| Compound | Symmetry | Case | Functional | Remark | Result | measured |
|---|---|---|---|---|---|---|
| Pb2Zn2S3Te | P3m1 | - | r²SCAN | - | computed minimum direct energy gap 1.276 eV | - |
| LaPdGaSn intermetallic | R3m | in the unit cell of LaPdGaAl | TASK | - | computed E_g 0.00 eV | - |
| AcSCl | F-43m | - | HSE06 | - | min. optical phonon freq. at Γ (imag. as negative) 151.5 cm^-1 | - |
| Mo2RuCu intermetallic | Cmmm | - | r²SCAN | - | density of states within about 0.2 eV of the Fermi energy 0.653 states/eV per atom; Fermi velocity averaged over the Fermi surface 4.794 10⁵ m/s; free-carrier plasma energy averaged over all directions 6.123 eV; directionally averaged resistivity–mean free path product 8.122 10⁻¹⁶ Ω m² | - |
| Nb3Au2 intermetallic | I4/mmm | ε_biax = +1.2% in the (001) plane | MACE-MPA-0 (machine-learned potential) | - | V/N 18.1 Å³/atom | unstrained Nb3Au2 (I4/mmm): volume 17.34 Å³/atom (diffraction) |
| zinc telluride | F-43m | - | HSE06 | - | computed E_g 2.25 eV | band gap 2.39 eV (2 K) |
| tantalum ruthenium phosphide TaRuP | F-43m | - | LDA | - | electron band mass 0.29 m_0 | - |
| indium monoxide | I4/mmm | - | HISS | - | computed E_g 2.41 eV | - |
| ordered Ge0.5Si0.5C | P-4m2 | ε_biax = -1.2% in the (001) plane | PBEsol | - | elastic strain energy 4.106 meV/atom; average in-plane stress (tensile positive) -4.959 GPa | - |
| VSi2 | Fddd | - | r²SCAN+rVV10 | - | V/N 12.5 Å³/atom | VSi2 (P6422): volume 12.82 Å³/atom (diffraction) |
| SrY3Zn2 intermetallic | P4/mmm | - | SCAN+rVV10 | doubtful: it includes the strain energy of another functional's geometry | ΔE_f -0.21 eV atom⁻¹ | - |
| rubidium potassium gold antimonide RbKAuSb | P21/m | - | LDA | doubtful | directionally averaged hole effective mass (harmonic mean) 2.064 m_0 | - |
| CH4 | C2/c | at 4 GPa | HSE06+D3 | - | V/N 6.4 Å³/atom | - |
| La2GeMoO8 | I-4 | +2.4% biaxial strain in the (001) plane, other dimensions held | PBEsol | - | elastic strain energy 14.34 meV/atom; average in-plane stress (tensile positive) 6.721 GPa | - |
| Li5Pt | P-62m | - | r²SCAN | - | density of states within about 0.2 eV of the Fermi energy 0.266 states/eV per atom | - |
| Ag1 In5 S4 Se4 | P-42m | - | DD-r²SCANH | - | computed minimum direct energy gap 1.694 eV | - |